First-principles data

DFT (r2SCAN) gives the (0001) surface of holmium platinum boride Ho2Pt6B [R-3m] a surface energy σ of 1.22 J m-2.

r2SCAN, harmonic gives ordered In0.5Al0.5Sb [P-4m2] a frequency of the lowest-lying optic mode at the Brillouin-zone centre (r²SCAN, imaginary taken as negative) of 55 1/cm, a largest vibrational wavenumber at the Brillouin-zone centre (r2SCAN, LO shift omitted) of 311 1/cm, a r2SCAN frequency of the softest cell-doubling mode (imaginary shown as negative) of 37 1/cm, a largest imaginary phonon frequency (r2SCAN, given as negative, 0 if none) of 0 1/cm, a highest phonon frequency calculated with r2SCAN of 319 1/cm and an average phonon frequency (r2SCAN) of 156 1/cm.

DFT (r2SCAN) predicts that Ti3SiC2 [P6_3/mmc] has a theoretical density of 4.51 g cm⁻³, a formation energy with respect to competing phases of -9 meV/atom, a crystal binding energy relative to isolated atoms of 6.59 eV/atom and an electronic DOS g(EF) of 0.36 per eV per atom. Experimentally, Ti3SiC2 (P63/mmc) has a density of 4.51 g/cm³.

Boltzmann equation in r2SCAN predicts that the calcium zirconium oxide Ca2Zr3O8 [C2/m] has a relative coherence contribution to the lattice thermal conductivity at 300 K (BTE, r2SCAN) of 5.98 %, a ratio of maximum to minimum directional lattice thermal conductivity at 300 K from the Boltzmann transport equation with the r2SCAN functional of 1.58, a smallest principal value of the lattice thermal conductivity tensor at 300 K from the Boltzmann transport equation with r²SCAN of 4.65 W/m·K, an average frequency-normalised phonon broadening at 300 K at the r2SCAN level of 2.1 % and a κl,avg (300 K, phonon BTE, r2SCAN) of 6.25 W/m·K.

r2SCAN+rVV10 predicts that TmPO4 [I41/amd] has an average volume per atom of 11.4 Å^3/atom. In experiments on it, the volume is 11.62 Å³/atom (diffraction).

DFT (r2SCAN) gives the cesium thallium oxide Cs4Tl2O [R-3m] (remark: the magnetic order is undecided) a maximum local moment m_max of 0.09 μB, a saturation magnetisation μ_0M_s of 0.03 T and a magnitude of the spin polarization at the Fermi level of 89 %.

DFT (r2SCAN) predicts that the holmium platinum oxide Ho2Pt2O7 [Fd-3m] has an average volume per atom of 11.9 Å^3/atom.

optB86b-vdW gives the gold tin telluride AuSnTe [Pca2_1] a theoretical density of 9.36 g cm⁻³, a formation energy with respect to competing phases of 18 meV/atom and an electronic DOS g(EF) of 0.48 per eV per atom.

DFT (r2SCAN) gives the calcium nickel ruthenium boride Ca3Ni6RuB2 [R-3m] an E_form of -0.26 eV/atom.

DFT (r2SCAN) predicts that the (010) surface of Ba-Pt-Sn-Bi compound BaPt2SnBi [P2_1/m] has a surface energy σ of 0.71 J m-2.

r2SCAN+rVV10 predicts that the palladium indium selenide Pd5InSe2 [I4/mmm] has an average volume per atom of 18.1 Å^3/atom.

hybrid DFT (HSE06) predicts that the copper gallium aluminum telluride Cu2GaAlTe4 [I-4] has a calculated Eg^dir of 1.66 eV. Measurements on Cu2GaAlTe4 (alloy, I-42d) find a band gap of 1.45 eV (nanostructure).

DFT (r2SCAN) predicts that Ta4CN [C2/m] has an average volume per atom of 13.6 Å^3/atom.

DD-r2SCANH with spin-orbit coupling predicts that Mg3TeSe2 [Cc] has a calculated energy band gap of 3.92 eV.

DFT (r2SCAN) predicts that the Au-Al compound Au3Al [Pmmn] has a Fermi velocity (RMS average) of 11.82 10⁵ m/s, a ħω_p,a of 8.55 eV, a ħω_p,b of 7.35 eV and a plasma energy along the c direction of 6.54 eV.

r2SCAN, from the Fermi surface predicts that the Sc-Ni-Cu compound ScNiCu [Cmcm] has an average plasma frequency of 4.21 eV.

DFT (r2SCAN) gives the Sr-Cd-In compound SrCdIn4 [Cmcm] a calculated energy band gap of 0.00 eV.

r2SCAN+rVV10 predicts that the (123) surface of beryllium cadmium tin phosphide BeCdSn2P4 [I-4] (remark: may be polar) has a surface energy σ of 1.00 J m-2.

r2SCAN+rVV10 predicts that the Sr-Mg-Bi compound SrMg5Bi4 [P-3m1] has a theoretical density of 5.86 g cm⁻³, a formation energy with respect to competing phases of 4 meV/atom and a crystal binding energy relative to isolated atoms of 2.65 eV/atom.

DFT (LDA) gives Y4SnTe3 [Cmmm] a theoretical density of 6.43 g cm⁻³, a formation energy with respect to competing phases of 7 meV/atom and an electronic DOS g(EF) of 0.38 per eV per atom.

DFT (r2SCAN) gives the (11-1) surface of two-layer pseudowollastonite (CaSiO3) a surface energy σ of 0.93 J m-2.

DFT (r2SCAN) predicts that the lutetium telluride Lu2Te3 [Fddd] has a theoretical density of 7.31 g cm⁻³, a formation energy with respect to competing phases of -149 meV/atom and a crystal binding energy relative to isolated atoms of 4.65 eV/atom. Measurements on it find a density of 7.8 g/cm³ (orthorhombic, 298 K).

ensemble Monte Carlo (on r2SCAN's valleys corrected by HSE06, with an input set by hand) predicts that Zn4B6O13 [I-43m] (bands: hse06, direction: fastest, kelvin: 300, field: 300, length: 50, mass: 0.335, alpha: 0.47) (remark: with an input chosen by hand) has a drift velocity of electrons in an electric field of 300 kV/cm of 1.70 10⁷ cm/s, an electron ⟨E⟩ at 300 kV/cm of 0.103 eV, a mean electron velocity over the first 50 nm of travel (E = 300 kV/cm) of 1.65 10⁷ cm/s and a μe along the field (Monte Carlo) of 160 cm²/Vs.

DFT (r2SCAN) gives the (201) surface of hafnium zirconium silicide Hf3Zr2Si4 [P4_12_12] a surface energy σ of 2.11 J m-2.